BaLu2S4 (Pnma): calculated and measured properties

### Volume
| source | value | notes |
|---|---|---|
| r2SCAN | 24.61 Å³/atom | calculated |
| r2SCANh | 24.64 Å³/atom | calculated |
| HSE06 | 24.73 Å³/atom | calculated |
| r2SCAN+rVV10 | 24.4 Å³/atom | calculated |
| measured | 24.44 Å³/atom | 293 K, diffraction |

### Density
| source | value | notes |
|---|---|---|
| r2SCANh | 5.93 g/cm³ | calculated |
| r2SCAN | 5.93 g/cm³ | calculated |
| HSE06 | 5.9 g/cm³ | calculated |
| r2SCAN+rVV10 | 5.98 g/cm³ | calculated |
| measured | 5.99 g/cm³ | CaFe2O4 type, X-ray density |